Task: estimate the r2SCAN result for Y3Te2 in R-3m.
Answer: computed energy gap 0.00 eV

Q: What does HSE06 give for RuInBa2O6 in P-3m1?
A: The computed energy gap is 2.56 eV.

Q: What does HSE06 give for Li2SiTe3 in Cc?
A: The computed energy gap is 2.31 eV.

Q: What does r2SCANh give for Ga7BiLa24O48 in Cm?
A: The computed energy gap is 3.70 eV.

Task: estimate the r2SCAN result for GaO in Pbca.
Answer: computed energy gap 2.38 eV

Task: estimate the r2SCAN result for Cu5Pd5Sm2 in Amm2 (non-spin-polarized) (remark: 4f levels left out).
Answer: computed energy gap 0.00 eV

Task: estimate the QSGW result for Zr3HfO8 in I-42m.
Answer: computed energy gap 7.42 eV

Task: estimate the r2SCAN+rVV10 result for IrOsHf2 in Fm-3m.
Answer: computed energy gap 0.00 eV

Q: What does HSE06 give for Y3CsO5 in Pnma?
A: The computed energy gap is 5.45 eV.

Task: estimate the r2SCAN result for SnCuMg in F-43m.
Answer: computed energy gap 0.00 eV

In experiments on GaAs0.5Sb0.5 (alloy, F-43m), the band gap is 0.81 eV.
Task: estimate the G0W0 with spin-orbit coupling result for CuAu-ordered Ga2SbAs in P-4m2.
Answer: computed energy gap 0.51 eV

Task: estimate the r2SCAN result for Mg3Sn2O7 in Cmc21.
Answer: computed energy gap 3.28 eV

When NiMoO4 (P2/c) is measured, the band gap is 1.7 eV (polycrystal, 295 K, optical reflectance edge).
Q: What does r2SCAN+U give for wolframite-type nickel molybdate in P2/c?
A: The computed energy gap is 2.46 eV.

Q: What does r2SCAN give for Cr8O21 in P-1?
A: The computed energy gap is 1.17 eV.

Task: estimate the HSE06 result for Mn15VSr8Sb16 in Cm.
Answer: computed energy gap 0.70 eV

Task: estimate the HSE06 result for TiNiTeO6 in P4_2nm.
Answer: computed energy gap 3.77 eV

Q: What does DD-r2SCANH with spin-orbit coupling give for Ag2TiSe3 in C2/m?
A: The computed energy gap is 0.83 eV.

Task: estimate the HSE06 result for Ca4MgAl2Si3O14 in P1.
Answer: computed energy gap 6.05 eV

Task: estimate the HSE06 result for AlNaTe2 in I4/mcm.
Answer: computed energy gap 2.07 eV

Task: estimate the HSE06 result for AcBiTe in I4/mmm.
Answer: computed energy gap 0.00 eV

Task: estimate the r2SCAN+rVV10 result for PdNi2Sb6 in P-31m.
Answer: computed energy gap 0.00 eV

In the lab, InAgGeSe4 (tetragonal) shows a band gap of 1.58 eV.
Q: What does G0W0 with spin-orbit coupling give for InAgGeSe4 in I-4?
A: The computed energy gap is 1.93 eV.

Task: estimate the r2SCAN result for Rh4HfCaSi4 in P4/mmm.
Answer: computed energy gap 0.00 eV

Task: estimate the DD-RSH-CAM with spin-orbit coupling result for Zn4CaO5 in P3m1.
Answer: computed energy gap 3.40 eV